CrV₂B₆ in #191; r2SCAN+SOC; total magnetic moment per atom: 0.15 μ_B/atom
VSr₂GeO₆ in #225, +2.25% shear, axes [001] and [110]; BLYP; total magnetic moment per atom: 0.10 μ_B/atom
TiCr₂MnSe₆ in #146; MS0; total magnetic moment per atom: 0.10 μ_B/atom
Ir₈Fe in #139, +3% (001) biaxial strain; MVS; total magnetic moment per atom: 0.15 μ_B/atom
β-Mn2V2O7 in C2/m, -2.4% biaxial strain in the (001) plane, other dimensions held; r2SCAN+rVV10; total magnetic moment per atom: 0.91 μ_B/atom
RbCo2Se2 in I4/mmm, on the lattice of CsCo2Se2; HSE; total magnetic moment per atom: 1.00 μ_B/atom
CoFe₂Pd₃ in #8; r²SCAN; total magnetic moment per atom: 1.50 μ_B/atom
In₂Mn in #123; DFT-LDA; total magnetic moment per atom: 0.86 μ_B/atom
MnPdPtO6 in P-31c, spins ferromagnetic; HSE; total magnetic moment per atom: 0.33 μ_B/atom
ordered PuAs₀.₇₅P₀.₂₅ in #221, +1.5% (001) biaxial strain; optB86b-vdW+SOC; total magnetic moment per atom: 2.27 μ_B/atom
Ni₅Pt₂Mn in #65; SCAN; total magnetic moment per atom: 1.07 μ_B/atom
Mn₃BeTe₄ in #115; EV93; total magnetic moment per atom: 0.00 μ_B/atom
Fe2AgSe2 in I4/mmm, on the lattice of Fe2TlSe2; HSE; total magnetic moment per atom: 1.31 μ_B/atom
Pd₃FeB₄ in #25, 120° magnetic spiral; AM05; total magnetic moment per atom: 0.00 μ_B/atom
FePd2PtNi4 in P2/m; GGA-PBEsol (remark: doubtful: it relaxed to a cell whose proportions differ from the given one's by over 8%); total magnetic moment per atom: 0.82 μ_B/atom
VCr5RhNi in P1, on the lattice of Ta5VRhNi; r²SCAN (remark: doubtful); total magnetic moment per atom: 0.99 μ_B/atom
MnTa₂S₂Se₄ in #156, magnetic ordering: ferromagnetic; rev-vdW-DF2; total magnetic moment per atom: 0.27 μ_B/atom
FeCuSb in #129; SCAN+rVV10; total magnetic moment per atom: 0.84 μ_B/atom [observed: saturation moment per atom 0.5667 μB (polycrystal, 2 K, SQUID magnetometry)]
Ni₅AgCo in #160, same cell size and shape as CoAgCu₅; GGA-PBEsol; total magnetic moment per atom: 0.68 μ_B/atom
MnCoGe in P-62m; r²SCAN (remark: doubtful: it relaxed to a cell whose proportions differ from the given one's by over 8%); total magnetic moment per atom: 1.57 μ_B/atom [observed: MnCoGe (TiNiSi type, Pnma): saturation moment per atom 1.29 μB]
FeKO₆Br in #149, 5 GPa; B1WC; total magnetic moment per atom: 0.22 μ_B/atom
Co₈Ti in #139, uniaxial strain ∥ [001]: -2.4%; r²SCAN (remark: doubtful); total magnetic moment per atom: 1.35 μ_B/atom
FeMg₂PN₄ in #42; r²SCAN; total magnetic moment per atom: 0.00 μ_B/atom
NiSr₃O₄ in #221, same cell size and shape as Sr₃PbO₄; HSE; total magnetic moment per atom: 0.25 μ_B/atom